Q: What does PBEsol give for Ga8ScCa [C2/m] (strained +2.25% in shear between [001] and [010]) (remark: doubtful)?
A: The mean density of states in a window of roughly ±0.2 eV centred on EF is 0.412 states/eV per atom.

Task: estimate the SCAN result for fcc Ni.
Answer: mean density of states in a window of roughly ±0.2 eV centred on EF 1.143 states/eV per atom, Fermi-surface average of vF 3.741 10⁵ m/s, spin polarisation in the vicinity of the Fermi level -75.69 % and maximum local spin moment 0.895 μB
As measured, it has an ordered moment of 0.62 μB (for Ni, neutron scattering).

Task: estimate the RPBE result for a freestanding sheet of Ta2PdS5Se.
Answer: mean density of states in a window of roughly ±0.2 eV centred on EF 0.147 states/eV per atom

Task: estimate the r2SCAN result for Pd [Fm-3m].
Answer: mean density of states in a window of roughly ±0.2 eV centred on EF 2.136 states/eV per atom and Fermi-surface average of vF 2.799 10⁵ m/s

Q: What does WC give for a freestanding sheet of ZrTe2?
A: The mean density of states in a window of roughly ±0.2 eV centred on EF is 0.330 states/eV per atom.

Task: estimate the r2SCAN result for RuTaO4 [Cmmm].
Answer: mean density of states in a window of roughly ±0.2 eV centred on EF 0.535 states/eV per atom

Q: What does revTPSS give for TiWSiGe [Pmm2]?
A: The mean density of states in a window of roughly ±0.2 eV centred on EF is 0.417 states/eV per atom.

Task: estimate the PBE result for InCuK [F-43m].
Answer: mean density of states in a window of roughly ±0.2 eV centred on EF 0.575 states/eV per atom and Fermi-surface average of vF 6.155 10⁵ m/s

Task: estimate the r2SCAN result for In3Ni2 [P-3m1].
Answer: mean density of states in a window of roughly ±0.2 eV centred on EF 0.345 states/eV per atom

Q: What does r2SCAN give for siderite (FeCO3) (-1% (11-20) biaxial strain)?
A: The mean density of states in a window of roughly ±0.2 eV centred on EF is 0.795 states/eV per atom, the spin polarisation in the vicinity of the Fermi level is -100 % and the maximum local spin moment is 3.667 μB.
As measured, unstrained FeCO3 (calcite type, R-3c) has an ordered moment of 5 μB (for Fe, neutron diffraction).

Q: What does PBE+SOC give for TiZrSi2 [P21/m] (+1.6% (001) biaxial strain)?
A: The mean density of states in a window of roughly ±0.2 eV centred on EF is 0.305 states/eV per atom.

Q: What does MS2 give for VTiZrN3 [P3m1] (-0.8% axial strain in the [1-100] direction)?
A: The mean density of states in a window of roughly ±0.2 eV centred on EF is 0.492 states/eV per atom.